Calculated properties

GaAl3N3As (P3m1) by r²SCAN+D3(BJ)-ATM -> average volume per atom 13.0 Å^3/atom
CuAg3Cd2Ge2Se4Te4 (P1) by PET-MAD-S 1.6+D3(BJ) (machine-learned potential) -> average volume per atom 27.7 Å^3/atom
ZrCoPt2 (I4/mmm) by EAM (force field) -> average volume per atom 15.7 Å^3/atom
Na2NiSe2 (Cmc21) by MACE-MPA-0 (machine-learned potential) -> average volume per atom 21.8 Å^3/atom
CaMn2Sb2 (P-3m1) by SevenNet-l3i5 (machine-learned potential) (remark: not the ground state) -> average volume per atom 26.1 Å^3/atom
Li6La2Ag7Au (Pm) by PET-MAD-S 1.6 (machine-learned potential) -> average volume per atom 19.3 Å^3/atom
Li2CuPS4 (Aem2) by HSE -> average volume per atom 18.8 Å^3/atom
HgSbTeI (Cm) by r²SCAN -> average volume per atom 36.6 Å^3/atom
TaTiNi10 (C2/m) by EAM (force field) -> average volume per atom 11.7 Å^3/atom
Ti5Pd (P2/m) by HSE -> average volume per atom 16.4 Å^3/atom
ordered LaPt4CuAl1.5Ga0.5 (Pm) by r²SCAN -> average volume per atom 17.4 Å^3/atom
orange HgI2 (I41/amd) by PET-MAD-S 1.6+D3(BJ) (machine-learned potential) -> average volume per atom 40.2 Å^3/atom [lab value: volume 39.68 Å³/atom (diffraction)]